Simulation summary

We ran r2SCAN on B2CCePt2 (I4/mmm, no. 139) and found that its net moment is 0.00 μB per atom.

When CaSi(OH)6 (R3) (compare: mixture) is calculated with RPBE, the band gap in RPBE is 4.71 eV.

We ran r2SCAN+U on alpha-O4Sr2V (I4/mmm, no. 139) and found that its density is 5.16 g/cm³ and its energy above competing phases is -20 meV/atom.

We ran r2SCAN+U on Mn7O8 (manganese oxide) (P-42m, no. 111) and found that its energy of formation is -1.84 eV per atom.

When CuZn2GaSe4 (copper zinc gallium selenide) (I-4, no. 82) is calculated with r2SCAN+rVV10, the density is 5.48 g/cm³, the energy above competing phases is 6 meV/atom and the cohesive energy is 3.36 eV/atom.

When NbMn intermetallic (Pm-3m, no. 221) is calculated with r2SCAN, the density is 8.64 g/cm³, the energy above competing phases is 31 meV/atom, the cohesive energy is 4.81 eV/atom and the states at Fermi level is 0.30 per eV per atom.

When SbCH3Cl2 (P21/m) is calculated with r2SCAN+D4, the net moment is 0.00 μB per atom.

When CsBe2(BO3)F2 (R32) is calculated with HSE06, the calculated band gap is 7.99 eV. In the lab, CsBe2(BO3)F2 (R32) shows an optical gap of 8.23 eV (UV absorption edge).

We ran HSE06 on MgBe2F6 (I-42m) and found that its calculated least direct gap is 9.42 eV.

When ClFO2 (Cm, no. 8) is calculated with r2SCAN+rVV10, the calculated band gap is 4.08 eV.

We ran r2SCAN+U on FePdF4 (Cmmm) and found that its largest atomic moment is 3.48 μB, its magnetisation is 0.00 T and its lead of parallel spins over the best other order is -42 meV per magnetic atom.

When CoNi4Zn2Al3 intermetallic (P4/mmm, no. 123) is calculated with r2SCAN, the largest atomic moment is 0.61 μB, the magnetisation is 0.00 T, the size of the spin polarisation at Fermi level is 0.0 % and the lead of parallel spins over the best other order is -9 meV per magnetic atom.